Calculated properties

With MACE-MPA-0 (machine-learned potential), we obtain for HfO8SiZr2 in Pm a lowest zone-center optical phonon frequency (negative if imaginary) of -255.5 1/cm.
With PBE+D3(BJ), we obtain for HfTe2 in P-3m1 ((0001) biaxial strain, ε = +1%) a cell length a of 3.927 Å, a c lattice constant of 6.539 Å, a theoretical density of 8.245 g/cm3, a ⟨d_NN⟩ of 2.879 Å, a minimum first-shell distance around Te of 2.879 Å and a maximum distance from Te to its first-shell neighbors of 2.879 Å. When unstrained HfTe2 (octahedral, P-3m1) is measured, a = 3.949, c = 6.651 Å (metal-rich sample).
With PBEsol, we obtain for Mg2O4Si in Fd-3m (uniaxial [001] strain of +2%) an E_strain of 2.892 meV/atom and a uniaxial tensile stress (negative in compression) of 5.103 GPa.
Calculations on O6Pb2SnZr in Pmm2 with PBE yield a formation energy of -1.95 eV/atom.
Calculations on Sr2ZrSnO6 in I4/m (+1.5% biaxial strain in the (001) plane) with rSCAN (remark: doubtful) yield a hole effective mass (harmonic mean over directions) of 2.120 m_0.
Calculations on MgO2Zn in P4/mmm ((100) biaxial strain, ε = -0.75%) with rigid-ion Morse (force field) yield a cell volume per atom of 9.2 Å^3/atom.
With PBE+D3(BJ), we obtain for Cd2HgS2Te in P3m1 a formation energy of -0.41 eV/atom.
Calculations on PbGeSSe in Pm (-1.2% biaxial strain in the (001) plane) with rev-vdW-DF2 yield an E_strain of 2.450 meV/atom and an average in-plane stress (tensile positive) of -1.235 GPa.
Calculations on N2WZr in P-3m1 with HSE06 yield a theoretical energy gap of 0.00 eV.
Calculations on Ba3ZrTi2O9 in Pmm2 (at 5 GPa) with SevenNet-l3i5 (machine-learned potential) yield a cell volume per atom of 13.7 Å^3/atom.
With SevenNet-0 (machine-learned potential), we obtain for O2SnZn in P3m1 a cell volume per atom of 16.2 Å^3/atom.
With PBEsol, we obtain for Ba3In2O6 in I4/mmm a cell length a of 4.198 Å, a theoretical density of 6.430 g/cm3, a ⟨d_NN⟩ of 2.252 Å and a maximum distance from Ba to its first-shell neighbors of 2.772 Å. When it is measured, a = 4.192, c = 21.689 Å (diffraction).
With PBEsol, we obtain for GaIn2Sb3 in Imm2 a cell volume per atom of 32.5 Å^3/atom.
With PET-MAD-S 1.6 (machine-learned potential), we obtain for InO6Pb2V in P4/mmm a lowest zone-center optical phonon frequency (negative if imaginary) of -468.1 1/cm.
Calculations on Cd2S3Zn in Imm2 (at p = 3 GPa) with PET-OMat-S (machine-learned potential) yield a cell volume per atom of 22.9 Å^3/atom.
With PET-OMat-S (machine-learned potential), we obtain for NaVO2 in C2/m (+2.4% biaxial strain in the (100) plane, other dimensions held) an E_strain of 9.238 meV/atom and an average in-plane stress (tensile positive) of 5.324 GPa.